DFT results

[LDA (VWN)] Zr2PtCu (P4/mmm): DOS near E_F (about ±0.2 eV) = 0.977 states/eV per atom
[SevenNet-l3i5 (machine-learned potential)] monoclinic HfZrCN (Cm): V/N = 12 Å3/atom
[PBE+D3] cubic BN: V/N = 6 Å3/atom; vs observed: volume 5.91 Å³/atom (diffraction)
[PBE+D3(BJ)] Sn2WMoS8 (Pmm2), -3% uniaxial strain along [100]: V/N = 19 Å3/atom